1. Cu2CdSnSe2S2 (C2): r2SCAN+rVV10 heat of formation -0.48 eV/atom
2. Sc-Mg-Au compound Sc5MgAu6 (Immm), (123) facet: r2SCAN+rVV10 work function 3.82 eV
3. mercury beryllium selenide (HgBeSe2) (P-4m2): r2SCAN+rVV10 cell volume per atom 22.4 Å3/atom
4. Sr4CuZnW2O12 (P4/m): r2SCAN meta-GGA largest atomic magnetic moment 0.71 μB, volume magnetization μ0M 0.00 T, ferromagnetic stabilization energy relative to the lowest competing magnetic order -2 meV per magnetic atom
5. Hf-Ir compound HfIr2 (Cmmm), (511) facet: r2SCAN meta-GGA work function 4.46 eV
6. strontium thulium fluoride (SrTmF5) (C2/c): r2SCAN meta-GGA cell volume per atom 13.2 Å3/atom
7. calcium titanium nitride (CaTi4N6) (Cmcm): r2SCANh calculated lowest direct bandgap 1.48 eV, mass density 4.52 g cm⁻³, decomposition energy ΔEd (compound minus competing phases) -9 meV atom⁻¹
8. stannite Cu2ZnSiTe4 (I-42m): an optimally tuned hybrid (PBE-based, with a spin-orbit correction) excess of the minimum direct energy gap over Eg as predicted by the optimally tuned hybrid 0.11 eV
9. La-Ni-Cd compound La2Ni2Cd (Cmmm): r2SCAN meta-GGA cell volume per atom 23.0 Å3/atom
10. half-Heusler SnNiTi: HSE06 hybrid DFT cell volume per atom 17.0 Å3/atom; vs experiment: volume = 17.44 Å³/atom (diffraction)
11. strontium yttrium copper telluride (SrYCuTe3) (Cmcm): r2SCAN+rVV10 cell volume per atom 29.4 Å3/atom
12. Pb2OF2 (P42/nmc): HSE06 hybrid DFT cell volume per atom 19.9 Å3/atom; vs experiment: volume = 19.02 Å³/atom (diffraction)